Computed values

## Ba2ZrSnO6 (P4/mmm), neutral O vacancy (next to 2 Sn), 30-atom cell
PBE+rVV10L results
computed widest gap near the Fermi level: 0.714 eV
computed gap between filled and empty levels: 0.714 eV
expt.: undoped BaZr0.5Sn0.5O3 (alloy, Pm-3m): band gap = 4.2 eV (UV-vis diffuse reflectance at room temperature)

## GaAlNAs (R3m), (11-20) surface, 5.3 Å film
DFT (LDA) results
electron affinity: 4.53 eV

## orthorhombic MoGeO₄ (Cmmm), (010)-oriented surface, 6.7 Å thick film
AM05 results
remark: not the ground state; doubtful: the run may have ended in a false, metastable or unconverged electronic or spin state
density of states within about 0.2 eV of the Fermi level: 0.725 states/eV per atom
largest spin moment on one atom: 0.001 μB

## monoclinic PbCd₅Se₂S₃Te (Cm)
PET-OMat-S+D3(BJ) (machine-learned potential) results
volume: 29.3 Å³ per atom